Within GW (G0W0@PBE), monoclinic selenium disulfide (space group C2, No. 5) (ε_biax = +1% in the (010) plane) is found to have a theoretical minimum direct energy gap of 2.247 eV.
Within r²SCAN, rhombohedral PtKCsCl3Br3 (space group R3m, No. 160) is found to have a B0 of 12 GPa.
orthorhombic In3PAs2 (space group Imm2, No. 44) was studied in PBE0 (remark: doubtful: it includes the strain energy of another functional's geometry), where its E_rel (reference: C2 ordering, 50% unlike pairs) equals 0.074 meV/atom.
Within GFN1-xTB (tight binding), monoclinic W3NbS3Se5 (space group Cm, No. 8) (-1.5% uniaxial deformation along [001]) is found to have an average volume per atom of 17.6 Å³ per atom.
rhombohedral Ga2InYO6 (space group R3, No. 146) was studied in GGA-PBEsol, where its theoretical electronic band gap equals 2.46 eV.
orthorhombic ordered Ga0.2Al0.8Sb (space group Imm2, No. 44) (under biaxial strain of +1.5% in the (100) plane, other dimensions fixed) was studied in GGA-PBEsol, where its lowest ω_opt(Γ) (< 0 if imaginary) equals 49.38 1/cm.
monoclinic Ti2TaHf3N6 (space group C2/m, No. 12) (under biaxial strain of -4.5% in the (001) plane, other dimensions fixed) was studied in r²SCAN, where its mean NN distance equals 2.107 Å, its min. Hf–1NN distance equals 2.112 Å and its longest Hf–X distance (X = first-shell neighbor) equals 2.194 Å.
Within GGA-PBEsol, monoclinic ordered Cd0.25Zn0.75O (space group Cm, No. 8) (ε_biax = -1% in the (100) plane) is found to have a theoretical electronic band gap of 0.23 eV. In experiments on Cd0.25Zn0.75O (alloy, P63mc), the band gap is 2.46 eV (film, near-band-edge luminescence).
monoclinic Mn2K2O3 (space group P21/c, No. 14) (ε_biax = -0.75% in the (100) plane) was studied in DFT-LDA, where its highest spin magnetic moment among all atomic sites equals 4.705 μ_B.
tetragonal CuAsS2 (space group P-4m2, No. 115) was studied in DFT-LDA, where its DOS within ~0.2 eV of EF equals 0.269 states/eV per atom and its average band velocity magnitude at EF equals 5.955 10⁵ m/s.
hexagonal carbon dioxide (space group P6222, No. 180) was studied in HSE06@PBE, where its theoretical electronic band gap equals 8.50 eV.
Within PET-MAD-S 1.6 (machine-learned potential), hexagonal AlNb6SiC4 (space group P-6m2, No. 187) is found to have a C44 of 166.9 GPa, an isotropic Poisson ratio (VRH) of 0.265, a longitudinal sound speed in the polycrystalline material of 7.148 km s⁻¹, a transverse acoustic velocity vT in polycrystalline form of 4.044 km s⁻¹ and a ΘD (elastic) of 565.2 K.
cubic perovskite strontium hafnate was studied in GGA-PBE (remark: without LO-TO splitting), where its highest phonon wavenumber at q = 0 (without LO–TO splitting) equals 567 1/cm.
fluorite-type In2Pt was studied in GGA-PBE (remark: without LO-TO splitting), where its highest phonon wavenumber at q = 0 (without LO–TO splitting) equals 130 1/cm.
rutile GeO2 (space group P42/mnm) was studied in GGA-PBEsol (remark: doubtful; without LO-TO splitting), where its highest phonon wavenumber at q = 0 (without LO–TO splitting) equals 817 1/cm. In experiments on it, the highest zone-centre phonon is 873 cm⁻¹ (rutile-type, 300 K, micro-Raman spectroscopy).
monoclinic Ga5P2As2Sb (space group Cm, No. 8) was studied in GLLB-SC, where its electron effective mass equals 0.07 m0.